Simulation summary

1. Cd2NiH4 in Cmmm, orthorhombic: PBEsol density 6.903 g/cm³, mean distance to the nearest neighbour 1.737 Å, lattice constant a 5.899 Å, lattice constant b 6.872 Å, lattice constant c 6.826 Å, mean distance from the Cd site to its 8 nearest neighbours 2.365 Å
2. SnSi2 in P6/mmm, hexagonal: r2SCAN (remark: doubtful: it relaxed to a cell whose proportions differ from the given one's by over 8%) formation energy 0.58 eV per atom
3. calcium fluoride in Fm-3m, cubic: GW (G0W0 from LDA) calculated smallest direct gap 11.33 eV; vs measured: smallest direct gap 12.1 eV (far-UV reflectance)
4. Cu2PBr in P-6m2, hexagonal, at 4 GPa: PBE+D3(BJ) lattice constant a 3.881 Å, lattice constant c 17.16 Å, density 5.298 g/cm³, mean distance to the nearest neighbour 2.279 Å, shortest distance from Cu to its first shell of neighbours 2.241 Å, longest distance from Cu to its first shell of neighbours 2.530 Å
5. PtNi7Ge2Si6 in Pm, monoclinic: r2SCAN density of states within about 0.4 eV of the Fermi level 0.267 states/eV per atom
6. ordered Si2.75Ge0.25N4 in P1, triclinic, -2% uniaxial strain along [001]: r2SCAN volume 10.5 Å³ per atom
7. Ga3AlAs3Sb in P3m1, trigonal: LDA volume 24.0 Å³ per atom
8. MgZn2O3 in Imm2, orthorhombic, +3% biaxial strain in the (001) plane, other dimensions held: HSE06@PBE calculated smallest direct gap 2.958 eV; vs measured: MgZn2O3 (alloy, P63mc): band gap 3.99 eV (film, optical transmission)